With r2SCAN+rVV10, we obtain for BAs (space group P3m1, No. 156) (remark: without LO-TO splitting) a highest phonon wavenumber at q = 0 (without LO–TO splitting) of 850 cm⁻¹. As measured, BAs (zinc blende, F-43m) has a highest zone-centre phonon of 697.7 cm⁻¹ (single crystal, Raman spectroscopy).
Calculations on ordered Ru₂Ge₀.₅Si₀.₅ (space group P6̄m2, No. 187) with r2SCAN (remark: doubtful: it includes the strain energy of another functional's geometry) yield a formation energy from the elements of 0.0 eV/atom.